Computed values

Compound & Symmetry & Functional & Superconducting T$_c$ within the isotropic approximation to Eliashberg theory [K] & experimental value \\
\hline
ordered BaMg$_{1.5}$Cd$_{0.5}$ & R-3m & isotropic Eliashberg theory in PBEsol & 3.7 & - \\
CuTlInGa$_3$ & P4/nmm & isotropic Eliashberg theory in PBEsol & 2.2 & - \\
ScMg3 & Fm-3m & isotropic Eliashberg theory in PBEsol & 0.0 & - \\
YIr2Si2 & I4/mmm & isotropic Eliashberg theory in PBEsol & 0.0 & YIr2Si2 (P4/nmm): superconducting temperature 2.52 K (by heat capacity, on a polycrystal) \\
HfZnAl & Imma & isotropic Eliashberg theory in PBEsol & 0.0 & - \\
ZrAl3-type Pd$_3$In & - & isotropic Eliashberg theory in PBEsol & 0.0 & - \\
SnTaS$_2$ & P-6m2 & isotropic Eliashberg theory in PBEsol & 0.2 & SnTaS2 (P63/mmc): superconducting temperature 2.95 K \\
HfTcSb & I4/mmm & isotropic Eliashberg theory in PBEsol & 0.2 & - \\